Computed values

r²SCAN run on trigonal Sb8Se3Te [P3m1], (0001) biaxial strain, ε = -1.2% (remark: doubtful) finished: density of states within about 0.4 eV of the Fermi level = 0.405 states/eV per atom
PBEsol run on monoclinic CGe2Si3 [Cm] finished: density of states within about 0.4 eV of the Fermi level = 0.145 states/eV per atom
PBE run on monoclinic MoN2Ta [C2/m], uniaxial strain ε = -2.4% along [010] finished: density of states within about 0.4 eV of the Fermi level = 0.384 states/eV per atom, energy relative to the unstrained cell = 8.408 meV/atom, uniaxial stress, positive in tension = -10.59 GPa
LDA run on rhombohedral Ag4Y3 [R-3] finished: density of states within about 0.4 eV of the Fermi level = 0.748 states/eV per atom
LDA run on monoclinic Al2B4N5P [Cm] finished: density of states within about 0.4 eV of the Fermi level = 0.082 states/eV per atom
LDA run on YTaSe2Te2 [P-6m2] finished: density of states within about 0.4 eV of the Fermi level = 0.850 states/eV per atom
r²SCAN run on monoclinic C6Hf2NbTi3 [C2/m] finished: density of states within about 0.4 eV of the Fermi level = 0.184 states/eV per atom
r²SCAN run on trigonal AsB3Ga3N5 [P3m1], at p = 0.5 GPa finished: density of states within about 0.4 eV of the Fermi level = 0.108 states/eV per atom
LDA run on Co2Si-type GeNi2 finished: density of states within about 0.4 eV of the Fermi level = 0.458 states/eV per atom
PBE run on cubic MoSe2 [Pa-3], same cell size and shape as RuSe2 finished: density of states within about 0.4 eV of the Fermi level = 0.767 states/eV per atom, spin polarisation near the Fermi level = -0.14 %, largest spin moment on one atom = 0.880 μB
PBE+D3(BJ) run on HfWS2Se2 [P3m1], at 0.5 GPa finished: density of states within about 0.4 eV of the Fermi level = 0.189 states/eV per atom
PBEsol run on cubic BaFeO3, ↑↓↑↓ spin stacking of (110) planes finished: density of states within about 0.4 eV of the Fermi level = 0.288 states/eV per atom, largest spin moment on one atom = 2.907 μB, energy relative to the ferromagnetic start = 120.4 meV per Fe atom
PBEsol run on trigonal CTa [P3m1], at p = 6 GPa finished: density of states within about 0.4 eV of the Fermi level = 0.397 states/eV per atom
PBEsol run on TaNbN2 [P-6m2], P-6m2 order with 25% unlike pairs finished: density of states within about 0.4 eV of the Fermi level = 0.095 states/eV per atom
vdW-DF2 run on orthorhombic Au4In7Sb [Amm2], uniaxial strain ε = -3% along [010] (remark: doubtful) finished: density of states within about 0.4 eV of the Fermi level = 0.316 states/eV per atom
PBEsol run on ZrTiV2O8 [C222], -1.5% uniaxial strain along [100] finished: density of states within about 0.4 eV of the Fermi level = 0.423 states/eV per atom, spin polarisation near the Fermi level = 88.72 %, largest spin moment on one atom = 0.951 μB, energy relative to the unstrained cell = 1.351 meV/atom, uniaxial stress, positive in tension = -2.337 GPa
r²SCAN run on orthorhombic FeGe2 [Fmmm] finished: density of states within about 0.4 eV of the Fermi level = 0.303 states/eV per atom, largest spin moment on one atom = 1.847 μB; vs experiment: FeGe2 (I4/mcm): ordered moment = 1.2 μB (for Fe)
RPBE run on monoclinic C6Hf3NbTi2 [C2/m] finished: density of states within about 0.4 eV of the Fermi level = 0.200 states/eV per atom
WC run on hexagonal Pb3Pd8Si [P-6m2] finished: density of states within about 0.4 eV of the Fermi level = 0.485 states/eV per atom
PBE run on V2AlO4 [Fd-3m], +2.25% shear strain between [110] and [001] finished: density of states within about 0.4 eV of the Fermi level = 0.657 states/eV per atom, energy relative to the unstrained cell = 1.111 meV/atom, shear stress = 1.567 GPa
LDA run on orthorhombic Mo2ReS8V [Pmm2], (010) biaxial strain, ε = +3% finished: density of states within about 0.4 eV of the Fermi level = 0.356 states/eV per atom, energy relative to the unstrained cell = 21.00 meV/atom, mean in-plane stress, positive in tension = 6.806 GPa
PBEsol run on trigonal CoPtRuSi6 [P-3m1], P-3m1-ordered, unlike-pair fraction 0% finished: density of states within about 0.4 eV of the Fermi level = 0.317 states/eV per atom, energy relative to the P3m1 order = 12.24 meV/atom
PBE run on hexagonal B4Ir6LaLu [P6/mmm], uniaxial strain ε = -3% along [0001] finished: density of states within about 0.4 eV of the Fermi level = 0.396 states/eV per atom, uniaxial stress, positive in tension = -4.325 GPa
PBEsol run on CoZrN2Cl [F222], +1.2% biaxial strain in the (001) plane finished: density of states within about 0.4 eV of the Fermi level = 0.571 states/eV per atom, largest spin moment on one atom = 1.693 μB, mean in-plane stress, positive in tension = 1.382 GPa
r²SCAN run on Ti12In2TlSn [P-6m2] finished: density of states within about 0.4 eV of the Fermi level = 1.070 states/eV per atom
PBE run on rhombohedral CMn3Sn [R-3m] finished: density of states within about 0.4 eV of the Fermi level = 0.795 states/eV per atom, largest spin moment on one atom = 1.534 μB; vs experiment: CMn3Sn (cubic antiperovskite, Pm-3m): ordered moment = 2.4 μB (powder, for Mn, neutron diffraction)
WC run on monoclinic NbRu6Ta5 [C2/m], at p = 2 GPa finished: density of states within about 0.4 eV of the Fermi level = 0.841 states/eV per atom
LDA run on rhombohedral Sn3Te8Zr [R-3m] finished: density of states within about 0.4 eV of the Fermi level = 0.600 states/eV per atom
r2SCAN+rVV10 run on Zr2Mo2C3Si [P63mc], +1.5% uniaxial strain along [1-100] finished: density of states within about 0.4 eV of the Fermi level = 0.360 states/eV per atom
PBE run on orthorhombic FeNi6Pt [Cmcm], (010) biaxial strain, ε = +0.75% finished: density of states within about 0.4 eV of the Fermi level = 1.130 states/eV per atom, spin polarisation near the Fermi level = -57.41 %, largest spin moment on one atom = 2.865 μB
r²SCAN run on cubic S2Ta [Pa-3] finished: density of states within about 0.4 eV of the Fermi level = 0.811 states/eV per atom
TPSS run on cubic CaLi2Si [Pm-3m] finished: density of states within about 0.4 eV of the Fermi level = 0.446 states/eV per atom